Computed values

Calculations on β-Lu2Si2O7 with DD-r²SCANH with spin-orbit coupling yield a theoretical electronic band gap of 8.2 eV. When it is measured, the optical gap is 7.15 eV (10 K, exciton peak in synchrotron VUV luminescence excitation).
With hybrid DFT (HSE06), we obtain for InZn3PS3 in R3m a theoretical electronic band gap of 2.4 eV.